{"formula": "monoclinic Hf3ZrC2N2", "sg": "Pm", "xc": "vdW-DF-cx", "density of electronic states g(E) within roughly 0.2 eV on either side of the Fermi level [states/eV per atom]": 0.246}
{"formula": "SiSeBr2", "sg": "C2/m", "xc": "rev-vdW-DF2", "density of electronic states g(E) within roughly 0.2 eV on either side of the Fermi level [states/eV per atom]": 0.250}
{"formula": "rhombohedral cobalt platinum nickel silicide (CoPt2NiSi2)", "sg": "R-3m", "xc": "DFT-LDA", "density of electronic states g(E) within roughly 0.2 eV on either side of the Fermi level [states/eV per atom]": 0.770, "spin polarisation of the electronic states near the Fermi level [%]": -55.85, "max. atomic spin moment m_s [μ_B]": 1.506}
{"formula": "WMo", "sg": "Cmme", "case": "+0.8% biaxial strain in the (001) plane", "xc": "r²SCAN", "density of electronic states g(E) within roughly 0.2 eV on either side of the Fermi level [states/eV per atom]": 0.487, "strain energy E_s [meV/atom]": 2.825, "average in-plane stress (tensile positive) [GPa]": 3.689}
{"formula": "HfTi3", "sg": "Imm2", "case": "-1.2% uniaxial strain along [100]", "xc": "GGA-PBEsol", "density of electronic states g(E) within roughly 0.2 eV on either side of the Fermi level [states/eV per atom]": 1.053, "mean magnitude of the group velocity on the Fermi surface [10⁵ m/s]": 2.635, "strain energy E_s [meV/atom]": 0.825, "axial stress under uniaxial loading (tensile positive) [GPa]": -1.478}
{"formula": "tetragonal Sc2PCl3", "sg": "P4/mmm", "case": "-1.5% uniaxial strain along [110]", "xc": "revPBE", "density of electronic states g(E) within roughly 0.2 eV on either side of the Fermi level [states/eV per atom]": 0.342, "strain energy E_s [meV/atom]": 1.683, "axial stress under uniaxial loading (tensile positive) [GPa]": -1.454}
{"formula": "MnBi", "sg": "P63/mmc", "case": "+1.2% biaxial strain in the (0001) plane", "xc": "DFT-LDA", "density of electronic states g(E) within roughly 0.2 eV on either side of the Fermi level [states/eV per atom]": 0.620, "mean magnitude of the group velocity on the Fermi surface [10⁵ m/s]": 4.615, "spin polarisation of the electronic states near the Fermi level [%]": -4.59, "max. atomic spin moment m_s [μ_B]": 3.272, "experimental value": "unstrained MnBi (P63/mmc): ordered moment 3.5 μB (single crystal, for Mn, 300 K, single-crystal neutron diffraction)"}
{"formula": "PtCoB2", "sg": "Pmn21", "case": "on the lattice of FeCoB2", "xc": "DFT-LDA", "density of electronic states g(E) within roughly 0.2 eV on either side of the Fermi level [states/eV per atom]": 0.536}